First-principles data

With MACE-MPA-0+D3(BJ) (machine-learned potential), we obtain for La2YLuO6 [P3m1, No. 156] an atomic volume of 14.5 Å^3/atom.
Calculations on YScGaN3 [Cmmm, No. 65] with LDA yield an atomic volume of 11.6 Å^3/atom.
Calculations on ScAl2BN4 [P3m1, No. 156] with LDA (remark: doubtful: it includes the strain energy of another functional's geometry) yield a formation enthalpy of -1.42 eV/atom.
With HSE06, we obtain for TiGeO4 [Cmmm, No. 65] a calculated smallest valence-to-conduction band gap at the same k-point of 2.910 eV.
Calculations on HfC [P63mc] with LDA yield a calculated smallest valence-to-conduction band gap at the same k-point of 0.784 eV.
With PBE, we obtain for ordered In0.5Ga1.5O3 [Cm, No. 8] (+4.5% (001) biaxial strain, out-of-plane dimension fixed) a calculated smallest valence-to-conduction band gap at the same k-point of 0.951 eV. When In0.5Ga1.5O3 (alloy, monoclinic beta-Ga2O3 type (dominant), C2/m) is measured, the band gap is 4.55 eV (film).
With PET-OMat-S (machine-learned potential), we obtain for MgSc2S4 (magnesium scandium sulfide) [Fd-3m, No. 227] (initial structure: Fd-3m) an atomic volume of 21.9 Å^3/atom. In experiments on it, the volume is 21.43 Å³/atom (diffraction).
Calculations on ordered Co2Hf0.5Zr0.5Si2 [Cmmm, No. 65] (+3% [010] uniaxial strain) with PBE yield an atomic volume of 13.6 Å^3/atom.
Calculations on Ba2PbSn3O9 [P4/mmm, No. 123] (+3% [100] uniaxial strain) with PBEsol (remark: doubtful) yield a hole eff. mass (directional harmonic avg.) of 1.085 m₀.
With r2SCAN, we obtain for WSb2 [Pnnm, No. 58] a mean density of states in a window of roughly ±0.2 eV centred on EF of 0.710 states/eV per atom.
With optB88-vdW, we obtain for ordered PbS0.25Se0.5Te0.25 [Pm, No. 6] a formation enthalpy of -0.58 eV/atom.
Calculations on VAl [P-6m2, No. 187] with PET-OMat-S (machine-learned potential) (remark: without LO-TO splitting) yield a top zone-centre optical mode of 356 cm^-1.
With PBE+U, we obtain for Tl3VF8 [Cmcm, No. 63] an atomic volume of 21.6 Å^3/atom.
With PBE, we obtain for Ba2SrTi3O9 [Pmm2, No. 25] (-0.5% [100] uniaxial strain) an atomic volume of 13.1 Å^3/atom.
With MEAM (force field), we obtain for L1₁-ordered PtCu (at a pressure of 12 GPa) an atomic volume of 13.1 Å^3/atom.
With r2SCAN, we obtain for Ca2BiTaO6 [P4/mmm, No. 123] (remark: doubtful: it includes the strain energy of another functional's geometry) a formation enthalpy of -2.36 eV/atom.
With SevenNet-l3i5 (machine-learned potential), we obtain for NiCo2SiGe [P-6m2, No. 187] (+3% biaxial strain parallel to (0001)) a strain energy of 19.95 meV atom⁻¹ and a half-trace of the in-plane stress tensor (compression negative) of 8.581 GPa.
Calculations on rock-salt scandium nitride [Fm-3m, No. 225] (+2.4% biaxial strain parallel to (001)) with PW91 yield a strain energy of 16.18 meV atom⁻¹ and a half-trace of the in-plane stress tensor (compression negative) of 8.990 GPa.
Calculations on ordered Hf0.25Ti0.75O2 [Cmmm, No. 65] (+0.5% biaxial strain parallel to (001)) with GFN1-xTB (tight binding) yield an atomic volume of 9.8 Å^3/atom.
With PET-OMat-S (machine-learned potential), we obtain for TiTa2NbO8 [C2/m, No. 12] a minimum optical phonon frequency ω_min at the Γ point (imaginary modes negative) of -77.48 cm^-1.
With PET-MAD-S 1.6 (machine-learned potential), we obtain for Cs2HBr [P4/mmm, No. 123] a minimum optical phonon frequency ω_min at the Γ point (imaginary modes negative) of 31.14 cm^-1.
With GFN1-xTB (tight binding), we obtain for ordered In0.5Al0.125Ga0.375P0.75As0.25 [Pm, No. 6] (-0.8% biaxial strain parallel to (001)) a strain energy of 1.177 meV atom⁻¹ and a half-trace of the in-plane stress tensor (compression negative) of -0.985 GPa.
Calculations on PdCo [P-3m1, No. 164] (-3% biaxial strain parallel to (0001)) with PBE (remark: not the ground state) yield an atomic volume of 12.8 Å^3/atom.
With HSE06@PBE, we obtain for ordered ZrGe0.5Si0.5O4 [P3, No. 143] (-0.75% [11-20] uniaxial strain) a calculated bandgap of 6.30 eV.